First-principles data

La2MoO6 in I-42m by r²SCAN+D4 => net spin moment 0.00 μB/atom
Hg2O in C2/c by r2SCAN => conduction-band effective mass 0.34 mₑ
NaCu4S4 in P-3m1 by r2SCAN => net spin moment 0.00 μB/atom
trigonal KLiSO4 by at 0 K, r²SCAN => largest clamped electro-optic coefficient 1.35 pm/V, highest ratio of constant-strain n³r to relative permittivity along the field 0.84 pm/V, maximum clamped electro-optic figure of merit n³r 4.4 pm/V
HfSe2 in P-3m1 by HSE06+D3 => average volume per atom 23.8 A^3/atom
LiCaLaN2 in P3m1 by r²SCAN+rVV10 => E_form -1.08 eV atom⁻¹
LuScS2 in P-3m1 by r2SCAN => average volume per atom 18.9 A^3/atom
Ni2ZrSb in P63/mmc by r2SCAN => net spin moment 0.00 μB/atom
LaRh2B2C in I4/mmm by r2SCAN => mass per unit volume 8.08 g/cm3, formation energy ΔE_cp relative to the most competing phases -19 meV per atom, energy of cohesion 6.47 eV atom⁻¹, total density of states (TDOS) at E_F 0.33 per eV per atom
CsSiPTe in I-4 by r²SCAN+rVV10 => net spin moment 0.00 μB/atom
CuHgSBr in Pmn21 by r²SCAN+D4 => net spin moment 0.00 μB/atom
Li2ZnZrO4 in Imm2 by r2SCAN => average volume per atom 10.0 A^3/atom
NaZn4P3 in R-3m by r2SCAN => average volume per atom 18.4 A^3/atom
NaSiBO4 in R3c by r²SCAN+rVV10 => net spin moment 0.00 μB/atom
BaSn2S5 in Pccn by r²SCAN+rVV10 => mass per unit volume 4.39 g/cm3, formation energy ΔE_cp relative to the most competing phases 7 meV per atom, energy of cohesion 4.11 eV atom⁻¹; vs experiment: BaSn2S5 (orthorhombic): density 4.407 g/cm³ (single crystal, X-ray diffraction)
Y3IrBr3 in P21/m by r²SCAN+rVV10 => net spin moment 0.00 μB/atom
LiOs2Be7Si2 in P3m1 by PBEsol => E_form -0.32 eV atom⁻¹
MgNb2W2O12 in R3 by r2SCAN (remark: without LO-TO splitting) => ω_max(Γ) 1017 cm-1
Pb5Zn8S8 in P3m1 by r2SCAN => net spin moment 0.00 μB/atom
rock salt MnTe by r²SCAN+rVV10 => B_0 58 GPa; vs experiment: MnTe (P63/mmc): bulk modulus 54 GPa
GaAsBr in R-3m by r²SCAN+rVV10 => average volume per atom 27.2 A^3/atom
RbMoO3(IO3) in Pna21 by at 0 K, r²SCAN => largest clamped electro-optic coefficient 34.31 pm/V, highest clamped EO figure of merit n³r 266.1 pm/V, maximum clamped electro-optic figure of merit n³r/ε (ε along the field) 12.42 pm/V
Ca3AsI3 perovskite by HSE06+D3 => calculated direct gap E_g^dir 1.99 eV, mass per unit volume 4.20 g/cm3, formation energy ΔE_cp relative to the most competing phases 91 meV per atom
Tl2MgF4 in I4/mmm by r²SCAN+rVV10 => mass per unit volume 7.60 g/cm3, formation energy ΔE_cp relative to the most competing phases -4 meV per atom, energy of cohesion 4.20 eV atom⁻¹
RbHgSeBr in C2221 by r²SCAN+rVV10 => splitting between the top two valence bands at the VBM 0.04 eV, smallest splitting between the lowest and next conduction bands near the conduction band minimum 1.07 eV, minimum splitting between the top two valence bands near the VBM 0.01 eV, energy of the lowest opposite-spin conduction state above the conduction band minimum 0.00 eV, splitting between the spin-up and spin-down valence band maxima 0.00 eV
Sr2Pd2GeP in P-6m2, compare: mixture by RPBE against the same mixture => RPBE energy relative to the mixture of competing phases 32 meV per atom
Bi2Ti2PoS4 in P-6m2 by r²SCAN+D4 => plasmonic FOM (−Re ε/Im ε) at 633 nm 0.00, reflectance at 633 nm 47 %, fraction of incident solar radiation absorbed by a flat surface 43 %, visible light transmittance of a film 10 nm thick 37 %
Ga2S3 in R-3m by r²SCAN+rVV10 => average volume per atom 18.9 A^3/atom; vs experiment: Ga2S3 (Cc): volume 21.34 Å³/atom (294 K, diffraction)
Na3BP2 in C2/m by r²SCAN+rVV10 => E_form -0.42 eV atom⁻¹
CaCd2 in Imma by phonons alone in PBEsol, at 300 K => electron mean free path at 300 K 7.5 nm
NaScTe2 in R-3m by r²SCAN, of the electrons alone, at long wavelengths => Δn 0.604, refr. index 2.825
Nb4CuSn2B in I4/mcm by r2SCAN => mass per unit volume 8.48 g/cm3, formation energy ΔE_cp relative to the most competing phases 22 meV per atom, energy of cohesion 5.60 eV atom⁻¹, total density of states (TDOS) at E_F 0.37 per eV per atom